DFT results

| formula | symmetry | case | experiment | functional | volume [Å³ per atom] |
|---|---|---|---|---|---|
| rocksalt CdTe | Fm-3m | - | CdTe (F-43m): volume 34.01 Å³/atom (diffraction) | PET-OMAD-S (machine-learned potential) | 26.9 |
| Mn3Bi4O6F6 | I-43m | - | - | PBE+U | 17.0 |
| cubic HfZr2Al | Fm-3m | - | - | PET-OMat-S (machine-learned potential) | 21.0 |
| tetragonal BaMgAsF | P4/nmm | - | - | r2SCAN | 23.1 |
| rhombohedral MnCo | R-3m | -1% strain applied along the [11-20] axis | - | PBE | 10.5 |
| anyuiite (Pb2Au) | - | - | volume 25.13 Å³/atom (diffraction) | r2SCAN | 26.2 |
| rhombohedral SbBPAs | R3m | - | - | PBEsol | 20.3 |
| monoclinic Sc2GaIn3N6 | Cm | - | - | PET-OMat-S+D3(BJ) (machine-learned potential) | 11.8 |